## NaTlFe₂S₄ [#5]
optB86b-vdW+U results
mean electron effective mass: 1.35 electron masses

## SbGaN₂ [#160]
r2SCAN-L results
remark: doubtful: it relaxed to a cell whose proportions differ from the given one's by over 8%
density of states within about 0.2 eV of the Fermi level: 0.598 states/eV per atom

## Ta₂NbIr [#131]
r2SCAN+SOC results
formation energy: -0.54 eV per atom

## SbSO₃F [#11]
hybrid DFT (HSE06) results
calculated smallest direct gap: 5.122 eV
hole mass (harmonic mean over directions): 1.648 m_e

## Pb₂GaNbO₆ [#123]
DFT (r2SCAN) results
hole mass (harmonic mean over directions): 0.508 m_e

## Ti₃CuB₄ [#47]
hybrid DFT (HSE06) results
remark: doubtful: it includes the strain energy of another functional's geometry
formation energy: -0.87 eV per atom

## AgInSeTe [Cc]
DFT (LDA) results
calculated band gap: 0.00 eV

## Ti₂N₂O [#139], constrained to the Zr₂N₂O lattice
CAM-B3LYP results
calculated band gap: 4.72 eV

## Rh₂Al₃ [#139]
DFT (r2SCAN) results
density of states within about 0.4 eV of the Fermi level: 0.461 states/eV per atom
highest zone-centre vibration of the computed cell: 389.1 cm⁻¹

## Pd₂Cu [#139], constrained to the Au₂Cu lattice
DFT (r2SCAN) results
mean distance to the nearest neighbour: 2.702 Å
mean distance from the Pd site to its 12 nearest neighbours: 2.830 Å

## MgScCuP₂ [#156]
PET-MAD-S 1.6 (machine-learned potential) results
formation energy: -0.97 eV per atom

## SnSi₃S₄Te₄ [#1]
rVV10 results
highest zone-centre vibration of the computed cell: 520.8 cm⁻¹
energy of mixing from SiSTe and SnSTe in the P21/c structure: 2.598 meV/atom

## VFe₂Rh [#139]
DFT-PBEsol results
remark: doubtful
density: 9.403 g/cm³
mean distance to the nearest neighbour: 2.529 Å
lattice constant a: 3.576 Å
lattice constant c: 7.335 Å
mean distance from the V site to its 12 nearest neighbours: 2.550 Å

## BaBi₂S₂O₄ [#5]
DFT (LDA) results
hole mass (harmonic mean over directions): 1.656 m_e
energy of mixing from BaBi2O6 and BaBi2S6 in the P-31m structure: -20.86 meV/atom

## Zr₃Pt₄As₄ [#121]
DFT (r2SCAN) results
lowest optical phonon at the zone centre (negative if imaginary): 82.66 cm⁻¹
mean lattice thermal conductivity at 300 K: 4.987 W/(m K)
lattice thermal conductivity across the c axis at 300 K: 5.153 W/(m K)
lattice thermal conductivity along the c axis at 300 K: 4.656 W/(m K)
mean lattice thermal conductivity at 300 K with a single isotope of each element: 5.008 W/(m K)

## RbAu₃Si [#160], +1.5% (11-20) biaxial strain
N12 results
volume: 23.4 Å³ per atom

## MoRh [#123]
DFT (r2SCAN) results
density: 11.40 g/cm³
mean distance to the nearest neighbour: 2.728 Å
lattice constant a: 2.728 Å
lattice constant c: 3.893 Å
mean distance from the Rh site to its 12 nearest neighbours: 2.736 Å

## Mn₃Fe [#221]
DFT-PBEsol results
density of states within about 0.4 eV of the Fermi level: 1.472 states/eV per atom

## CdI2-type silicon(IV) sulfide
r2SCAN+rVV10 results
volume: 18.2 Å³ per atom
measured: SiS2 (I-42d): volume = 21.34 Å³/atom (diffraction)

## SnGe₂N₄ [#74], +1.5% (010) biaxial strain
r2SCANh results
calculated smallest direct gap: 1.795 eV

## Ag₂Al₂Se₃S [#5]
DFT (LDA) results
longitudinal speed of sound in a polycrystal: 3.930 km/s
transverse speed of sound in a polycrystal: 1.906 km/s
elastic Debye temperature: 226.4 K

## Ca4TeSeF4 [Cmmm], +3% biaxial strain in the (001) plane
optPBE-vdW results
remark: without LO-TO splitting
highest zone-center phonon frequency: 370 cm⁻¹

## Ca2PdCu [Fm-3m]
hybrid DFT (HSE06) results
remark: without LO-TO splitting
highest zone-center phonon frequency: 208 cm⁻¹

## SrCaMgAsBi [#36]
DFT-PBEsol results
elastic Debye temperature: 230.5 K